{"formula": "Si2CGe", "sg": "P-4m2", "case": "(100) face, 12.2 Å thin film", "xc": "PBEsol", "surface energy σ [J/m2]": 0.65}
{"formula": "3R-NbSe2", "case": "2D sheet, 3-layer-thick film", "xc": "PBEsol", "work function [eV]": 5.60, "experiment": "NbSe2 (P63/mmc): work function 5.9 eV"}
{"formula": "BaPtSi3", "sg": "I4mm", "case": "Co_Pt, 1 in every 5 substituted", "xc": "r2SCAN", "average DOS within approximately ±0.4 eV of the Fermi level [states/eV per atom]": 0.314}
{"formula": "SrZn2Sb2", "sg": "P-3m1", "case": "neutral H interstitial, 30-atom cell, from the pure elements", "xc": "r2SCAN", "remark": "doubtful: it includes the strain energy of another functional's geometry", "defect formation energy [eV]": 1.43}
{"formula": "ordered AlP0.25As0.75", "sg": "Cm", "case": "(010) face, 6.0 Å thin film", "xc": "PBE", "VBM depth below vacuum [eV]": 5.40}
{"formula": "CsKSe", "sg": "F-43m", "xc": "PBEsol", "wavenumber of the lowest-lying optical phonon at the Brillouin zone centre (negative if imaginary) [cm-1]": 85.14, "average high-frequency dielectric constant": 3.535, "static refractive index n(0) averaged over directions": 1.880, "Δn (n_e − n_o)": 0.000}
{"formula": "Hf2SSe3", "sg": "C2/m", "xc": "PBE+D3(BJ)", "atomic volume [Å^3/atom]": 23.8}
{"formula": "TiTaSi4", "sg": "Amm2", "case": "(010) face, 3.6 Å thin film", "xc": "AM05", "remark": "doubtful: it includes the strain energy of another functional's geometry", "surface energy σ [J/m2]": 2.34}
{"formula": "SnGeSiN4", "sg": "Pm", "case": "Al substituting for Si (site 2 of 2), 1 in 4", "xc": "PBEsol", "calculated ε(lowest unoccupied) − ε(highest occupied) [eV]": 0.000}
{"formula": "1T-HfS2", "sg": "P-3m1", "case": "sheet, 2 layers", "xc": "r2SCAN+D3(BJ)", "calculated direct gap E_g,dir [eV]": 2.391}
{"formula": "GaScIn2O6", "sg": "R3", "xc": "optB88-vdW", "electron effective mass [mₑ]": 0.27}
{"formula": "TaSi4C5", "sg": "P3m1", "case": "neutral Si vacancy (site 2 of 4), 40-atom cell", "xc": "LDA", "average DOS within approximately ±0.4 eV of the Fermi level [states/eV per atom]": 0.243}